DFT results

Crystal & Space group & System & lab value & Theory & Result \\
\hline
PtHgO$_{2}$ & P2$_{1}$/c, No. 14 & nonmagnetic calculation & - & r2SCAN+D4 & calculated smallest direct gap 1.36 eV \\
EuYAl2O6 & Pmc21 & - & - & DFT-PBE & ΔH$_{f}$ -3.1 eV atom⁻¹ \\
IrCsSe$_{2}$ & R$\bar{3}$m, No. 166 & - & - & r2SCAN+rVV10 & volume 25 Å3/atom \\
Ra2PdUO6 & I4/m & - & - & r2SCAN+rVV10 & net spin moment 0.0 μ_B/atom \\
CuFeO$_{5}$As & C2/c, No. 15 & - & - & r2SCAN+rVV10 & net spin moment 0.0 μ_B/atom \\
CuLi$_{2}$Ge & P4/nmm, No. 129 & - & - & DFT-r2SCAN & ρ 4.65 g cm⁻³; cohesive energy 3.02 eV atom⁻¹; DOS(E$_{F}$) 0.26 per eV per atom \\
Al$_{3}$Os$_{2}$ & I4/mmm, No. 139 & - & - & DFT-PBE & ρ 10.98 g cm⁻³; decomposition energy ΔE$_{d}$ (compound minus competing phases) 20 meV/atom; cohesive energy 5.89 eV atom⁻¹; DOS(E$_{F}$) 0.35 per eV per atom \\
Cr$_{3}$Na$_{4}$O$_{6}$ & R$\bar{3}$m, No. 166 & - & - & DFT-r2SCAN & ΔH$_{f}$ -2.1 eV atom⁻¹ \\
TaBaTlSe$_{4}$ & P2$_{1}$/m, No. 11 & - & - & DFT-PBE & ρ 5.71 g cm⁻³; decomposition energy ΔE$_{d}$ (compound minus competing phases) -17 meV/atom; cohesive energy 4.31 eV atom⁻¹ \\
FeMnCoO$_{3}$F & Pnma, No. 62 & - & - & r2SCAN+U & volume 12 Å3/atom \\
CoBaO$_{2}$ & P3$_{1}$21, No. 152 & - & - & DFT-r2SCAN & ρ 5.72 g cm⁻³; decomposition energy ΔE$_{d}$ (compound minus competing phases) 13 meV/atom; cohesive energy 5.12 eV atom⁻¹ \\
MoVLiCl$_{6}$ & P312, No. 149 & - & - & r2SCAN+U+rVV10 & maximum local magnetic moment 2.38 μB; saturation magnetisation μ_0M_s 0.00 T \\
Cs$_{2}$Se$_{5}$ & P2$_{1}$2$_{1}$2$_{1}$, No. 19 & nonmagnetic calculation & - & r2SCAN+rVV10 & calculated bandgap energy 1.3 eV \\
Rb$_{3}$CsF$_{4}$ & Pm$\bar{3}$m, No. 221 & - & - & r2SCAN+rVV10 & volume 23 Å3/atom \\
Rb$_{4}$OBr$_{2}$ & I4/mmm, No. 139 & - & - & r2SCAN+rVV10 & ΔH$_{f}$ -1.6 eV atom⁻¹ \\
arsenic & P2/m, No. 10 & - & As (R-3m): volume 21.33 Å³/atom (78 K, diffraction) & DFT-r2SCAN & volume 26 Å3/atom \\